First-principles data

| Crystal | Symmetry | Functional | Result | lab value |
|---|---|---|---|---|
| cubic Ga4BiSb3 | P-43m, #215 | r2SCAN+rVV10 | plasmonic figure of merit −ε′/ε″ at 250 nm 0.43 | - |
| AgCuCdSiTe4 | I-4 | r2SCAN+rVV10 | lattice thermal conductivity along the most conductive direction at 300 K (BTE, r2SCAN) 2.10 W/m-K | - |
| Sr2CuTeO6 | I4/m | HSE06 | ω_max(Γ) in HSE06 without LO-TO splitting 761 cm^-1; absolute Raman efficiency of the dominant line above 50 cm⁻¹ at the HSE06 level 364.3 10⁻⁹ per cm and steradian; HSE06-calculated total Raman efficiency S_tot for shifts above 50 cm⁻¹ without LO lines 591.7 10⁻⁹ per cm and steradian; HSE06 area fraction of the strongest peak in the Raman spectrum 62 %; frequency of the highest-intensity Raman-active mode at the HSE06 level 761 cm^-1 | highest zone-centre phonon = 750.6 cm⁻¹ (polycrystal, 295 K, Raman) |
| orthorhombic ThRhCd2 | Cmcm, #63 | r2SCAN | calculated energy gap 0.00 eV | - |
| Mg3MnSe4 | P-43m | r2SCAN+rVV10 | frequency of the lowest-lying optic mode at the zone centre 74 cm^-1 | - |
| trigonal ordered Mg0.2Zn0.8O | P3m1, #156 | r2SCANh | static dielectric constant ε0 7.8 | - |
| La2SiO5 | C2/c | HSE06 | calculated min. direct gap 6.37 eV | - |
| monoclinic Ba7Au5 | C2/m, #12 | r2SCAN | ΔEf -0.67 eV atom⁻¹ | - |